Crystal, Space group, Case, Functional, Calculated Eg [eV], observed
B6P, R-3m, +2% biaxial strain in the (10-10) plane, GGA-PBEsol, 2.37, unstrained B6P (R-3m): band gap 3.35 eV
trigonal Nb5Ta3N8, No. 156, -3% biaxial strain in the (0001) plane, r²SCAN, 0.00, -
monoclinic Cd6S3Se2Te, No. 8, -, HSE06@PBE, 1.22, -
wurtzite GaP, No. 186, -, WC, 1.28, "GaP (wurtzite, P63mc): band gap 2.13 eV (nanostructure, 4 K)"